Er7Au2Te2 (C2/m): calculated and measured properties

Volume: calculated: r2SCAN meta-GGA 26.82 Å³/atom; r2SCAN+rVV10 26.38 Å³/atom | experiment: 26.43 Å³/atom (293 K, diffraction)